gallium(II) sulfide (space group R3m, #160) by r²SCAN+D3(BJ) → atomic volume 21.4 Å3/atom; vs lab value: GaS (P63/mmc): volume = 21.57 Å³/atom (diffraction)
Pt7Zn (space group Fm-3m, #225) by PBEsol → atomic volume 14.8 Å3/atom
Nb8Ni3Ru (space group C2/m, #12) by HSE06 (remark: doubtful: the cell and its end members may not have kept one structure) → energy relative to the composition-weighted average of Nb2Ru and Nb2Ni in their I4/mmm forms 55.80 meV/atom
KTO (space group Pm-3m, #221), -0.75% biaxial strain in the (110) plane by PET-MAD-S 1.6 (machine-learned potential) → atomic volume 12.6 Å3/atom; vs lab value: unstrained KTaO3 (Pm-3m): volume = 12.69 Å³/atom (298 K, diffraction)
As2O2Te (space group I4/mmm, #139) by MACE-MPA-0 (machine-learned potential) → lowest zone-center optical phonon frequency (negative if imaginary) -176.7 cm^-1
Zr8AlGa (space group P4/m, #83) by HSE06 → lowest zone-center optical phonon frequency (negative if imaginary) 76.87 cm^-1
In2BP3 (space group I-4m2, #119), -1.2% biaxial strain in the (001) plane by PBEsol → atomic volume 19.8 Å3/atom
CaCuTeF (space group P4/nmm), -0.75% biaxial strain in the (001) plane by PBEsol → lowest zone-center optical phonon frequency (negative if imaginary) 48.52 cm^-1
Sc3Pd2Cu (space group P4/mmm) by MACE-MPA-0 (machine-learned potential) → elastic modulus C44 41.50 GPa, Poisson's ratio (Voigt–Reuss–Hill average) 0.320, longitudinal sound velocity vl (polycrystalline) 4.720 km s⁻¹, aggregate shear-wave velocity VS 2.426 km s⁻¹, θD from elastic constants 309.4 K
Cd4SSeTe2 (space group Amm2, #38) by PBEsol → atomic volume 30.1 Å3/atom
NaSrLaBr6 (space group P3, #143) by MACE-MPA-0 (machine-learned potential) → lowest zone-center optical phonon frequency (negative if imaginary) 48.53 cm^-1
BaSrPtGa (space group R3m, #160) by SCAN → ΔHf -0.81 eV atom⁻¹
VNbC2 (space group P-6m2), on the lattice of TaNbC2 by r²SCAN → density of states within about 0.2 eV of the Fermi energy 0.639 states/eV per atom, mean Fermi speed 4.071 10⁵ m/s, directionally averaged bare plasma frequency 4.879 eV, free-carrier plasma energy in the ab plane 4.238 eV, Drude plasma energy ħω_p along the c axis 5.957 eV, (ρλ)_avg over directions 9.286 10⁻¹⁶ Ω m²
MgTiRhGa (space group F-43m, #216) by r²SCAN → electron effective mass m* 1.64 m0
RbScGeBr6 (space group P312, #149) by LDA → mh* (harmonic average over directions) 2.699 m0
γ-H4NBr (space group P4/nmm) by rVV10 → calculated band gap 3.98 eV